Simulation summary

formula; space group; case; functional; remark; result; measured
AlCuNi; P3m1; -; PBEsol; -; bulk resistivity at room temperature 7.8 μΩ cm; -
La₃NSc; Pm3̄m; -; MACE-MPA-0 (machine-learned potential); -; bulk elastic modulus 49 GPa; -
Mg₃S₂Sn₂; R3̄m; -; PBE; -; ΔEf -0.34 eV/atom; -
NiAs-type nickel bismuthide; -; -; PBEsol; without LO-TO splitting; highest Γ-point phonon frequency 220 cm-1; -
half-Heusler RhSbTi; F4̄3m; -; PET-OMAD-S (machine-learned potential); -; "arithmetic mean of the Voigt and Reuss shear moduli 51.86 GPa; VRH Young's modulus 137.9 GPa; c11 198.2 GPa; c12 103.7 GPa; c44 55.20 GPa; Poisson's ratio (Hill) 0.330"; -
AlPtTi₂; P3m1; on the lattice of Ti2CuAl; PBE; -; computed energy band gap 0.00 eV; -
Mg3NF3; Pm-3m; -; PET-OMAD-S (machine-learned potential); -; average volume per atom 10.7 Å³ per atom; volume 10.71 Å³/atom (diffraction)
hexagonal-diamond Ge; P63/mmc; at 3 GPa; PBEsol; -; average volume per atom 21.9 Å³ per atom; Ge (Fd-3m) at ambient pressure: volume 22.64 Å³/atom (298 K, diffraction)